NaRuBiSbO6 (R3), -1.2% biaxial strain in the (0001) plane by r2SCAN meta-GGA → density of states within about 0.2 eV of the Fermi level 0.427 states/eV per atom, spin polarisation near the Fermi level -100 %, largest spin moment on one atom 0.814 μB, energy relative to the unstrained cell 3.094 meV/atom, mean in-plane stress, positive in tension -2.999 GPa
silver(I) cyanide (AgCN) (R3m) by GW (G₀W₀@PBEsol) → calculated smallest direct gap 5.986 eV
GaSn₂Ti₃Zr₃ (P6̄2m) by PET-OMat-S (machine-learned potential) → energy of formation -0.5 eV per atom
CuFeO2 (C2/m) by SevenNet-0 (machine-learned potential) (remark: doubtful) → volume 12 Å³ per atom [experiment: CuFeO2 (R-3m): volume = 11.41 Å³/atom (diffraction)]
Co3Ge2Te2 (R-3m) by DFT (PBEsol) → density 8.467 g/cm³, mean distance to the nearest neighbour 2.506 Å, lattice constant a 5.202 Å, lattice constant c 14.49 Å, mean distance from the Te site to its 3 nearest neighbours 2.419 Å
Ti4WCu3 (P4/mmm), -1.5% biaxial strain in the (100) plane by r2SCAN meta-GGA → net moment 0.3 μB per atom
Ag₃MnTi₄ (P4/mmm) by r2SCAN+rVV10 → density of states within about 0.2 eV of the Fermi level 0.723 states/eV per atom, spin polarisation near the Fermi level 5.25 %, largest spin moment on one atom 0.999 μB
Bi₃SbTe₆ (R3̄m), R3̄m ordered phase, 17% dissimilar pairs by MS-B86bl (remark: doubtful: it includes the strain energy of another functional's geometry) → energy of formation -0.2 eV per atom
Cd₂O₄SnZn (P2/m), at 16 GPa by DFT (PBEsol) → volume 12 Å³ per atom
C₁₁H₁₅CuCl₂N₂O₂ (P1) by PBEsol+DMFT → largest lasting moment of a d shell in the paramagnet 0.032 μB, largest instantaneous moment of a d shell 0.741 μB
AlCuPd₂ (P4/mmm) by DFT-LDA → volume 13 Å³ per atom
MoPtTi (Cmmm) by optB88-vdW → density of states within about 0.2 eV of the Fermi level 0.881 states/eV per atom
AlCo₄Fe₂Zn (P4/nmm) by DFT (PBEsol) → volume 11 Å³ per atom
O₆SnV₂ (P3̄1m), ISPIN = 1 by DFT-LDA → density of states within about 0.4 eV of the Fermi level 0.650 states/eV per atom
SrCuMnGe2 (I-4m2), +1% uniaxial strain along [001] by DFT (PBEsol) → net moment 0.7 μB per atom
BaCo₂Si (P6₃/mmc) by r2SCAN meta-GGA → density of states within about 0.2 eV of the Fermi level 0.351 states/eV per atom, spin polarisation near the Fermi level 5.93 %, largest spin moment on one atom 1.706 μB